{"compound": "orthorhombic tridymite (silica)", "space_group": "C222_1, #20", "system": "-2% [001] uniaxial strain", "method": "Vashishta (force field)", "volume [Å³/atom]": 14.1, "lab value": "unstrained SiO2 (C2221): volume 15.08 Å³/atom (diffraction)"}
{"compound": "Zr4Ta4Al3Ga", "space_group": "Amm2", "method": "r²SCAN", "volume [Å³/atom]": 19.3}